First-principles data

Calculations on a (110)-oriented surface of Ni-Cu-Zn compound Ni$_2$CuZn (Fm$\bar{3}$m) (8.1 Å thick) with GGA-PBE (remark: doubtful) yield a mean density of states in a window of roughly ±0.2 eV centred on E$_F$ of 0.597 states/eV per atom.
With GGA-PBE, we obtain for the (010) surface of Sb4S3Te3 (C2/m) (8.2 Å film) a VBM depth below vacuum of 5.15 eV.
With GGA-PBEsol, we obtain for the Ti-Co-Al compound Ti$_2$CoAl$_3$ (P4mm) a lattice constant a of 2.888 Å and a c of 10.36 Å.
With PBE+D3(BJ), we obtain for N$_{C}$ in a sheet of carbon (substitution level 1/32) (remark: doubtful: the moment doesn't fit the electron count, so bands are partly filled on this k-mesh) a total magnetization of the cell of 0.554 μ_B and a max. atomic spin moment m$_s$ of 0.070 μ_B.
Calculations on niobium ruthenium tungsten oxide (Nb$_2$RuWO$_8$) (P$\bar{1}$) with WC yield a mean density of states in a window of roughly ±0.4 eV centred on E$_F$ of 0.703 states/eV per atom.
Calculations on vanadium dioxide (001) (Pnma) (8.4 Å thick) with GGA-PBEsol yield a magnetic moment of 0.33 Bohr magnetons per atom.
Calculations on a free-standing 2D crystal of SnGeS$_2$ (P2$_1$/m) (1 layer thick) with rev-vdW-DF2 yield an electron effective mass m* of 0.25 m_0.
With GGA-PBEsol, we obtain for Ti$_4$PdPt$_3$Sn$_2$Si$_2$ (Cmm2) a volume per atom of 17.9 Å³/atom.
Calculations on neutral Pd$_{Si}$ (site 2 of 2) in platinum palladium silicide (PtPdSi$_2$) (P2$_1$/m) (-3% biaxial epitaxial strain on (010) (ordered-phase indexing), 32-atom simulation cell) with GGA-PBEsol yield a mean density of states in a window of roughly ±0.4 eV centred on E$_F$ of 0.263 states/eV per atom.
Calculations on GeSi$_3$ (11$\bar{2}$0) (R3m) (hydrogen-terminated film, 7.8 Å thick) with HSE06@PBE yield a calculated lowest direct bandgap of 1.842 eV.
With r²SCAN, we obtain for tantalum niobium phosphide (TaNbP$_2$) (P$\bar{6}$m2) (remark: doubtful) a mean density of states in a window of roughly ±0.2 eV centred on E$_F$ of 0.154 states/eV per atom.
With r²SCAN, we obtain for In$_{Ge}$ (site 1 of 2) in HfZrGe$_2$O$_8$ (C2) (substitution level 1/4) a lattice constant a of 7.013 Å, a lattice parameter b of 10.54 Å, a c of 4.963 Å, a mean dopant–neighbour distance over the 4 closest atoms of 2.034 Å and a change in average atomic volume of 3.951 %.
Calculations on tetragonal strontium stannate (I4/mcm) with GGA-PBEsol yield a volume per atom of 13.3 Å³/atom. As measured, SrSnO3 (Pnma) has a volume of 13.07 Å³/atom (diffraction).
Calculations on In$_{Ge}$ in Ge$_3$Si$_3$N$_8$ (P$\bar{6}$) (substitution level 1/6) with AM05 (remark: doubtful: the moment doesn't fit the electron count, so bands are partly filled on this k-mesh) yield a total magnetization of the cell of 0.795 μ_B and a max. atomic spin moment m$_s$ of 0.183 μ_B.
Calculations on the Zr-Ir-Au-Sn compound Zr$_2$IrAuSn$_2$ (R3m) with r²SCAN+D3(BJ)-ATM yield a hole conductivity effective mass (directional harmonic mean) of 0.467 m_0.
With rev-vdW-DF2, we obtain for ZrNCl (R-3m) an electron effective mass m* of 0.86 m_0.
With r²SCAN, we obtain for silver bifluoride (10$\bar{1}$0) (R$\bar{3}$m) (8.9 Å thick) a VBM depth below vacuum of 6.56 eV.
With GGA-PBEsol, we obtain for Ga$_3$Al$_3$N$_5$P (P3m1) a mean density of states in a window of roughly ±0.4 eV centred on E$_F$ of 0.068 states/eV per atom.
Calculations on a free-standing 2D crystal of W$_2$MoS$_5$Se (Cm) (2 ML) with PBE+D3(BJ) yield a mean nearest-neighbour distance of 2.419 Å, a z$_{max}$ − z$_{min}$ of the atomic positions of 9.430 Å and an average interlayer spacing of 6.121 Å.
Calculations on Cd substituting for In (site 2 of 2) in In2Ga3As5 (Cm) (1 in 6) with PBEsol+D3(BJ) (remark: doubtful: it includes the strain energy of another functional's geometry) yield a substitution energy of 0.81 eV.
With HSE06@PBE, we obtain for the (0001) surface of hexagonal La2O3 (P-3m1) (18.1 Å film) a VBM depth below vacuum of 6.57 eV.
With PET-MAD-S 1.6 (machine-learned potential), we obtain for Ti$_4$VCN$_4$ (001) (Immm) (22.3 Å thick) a specific surface energy of 3.02 J/m2.
With r²SCAN, we obtain for neutral C$_{i}$ in hafnium zirconium nitride (Hf$_3$ZrN$_4$) (Pmmm) (32-atom cell, chemical potentials of the pure elements) (remark: doubtful) a defect formation enthalpy ΔH$_f$ of 4.08 eV.
With GGA-PBEsol, we obtain for hafnium tin sulfide (HfSn$_3$S$_8$) (R$\bar{3}$m) a calculated largest spacing between adjacent energy levels near the Fermi level of 0.686 eV and a calculated highest occupied to lowest unoccupied eigenvalue gap of 0.686 eV.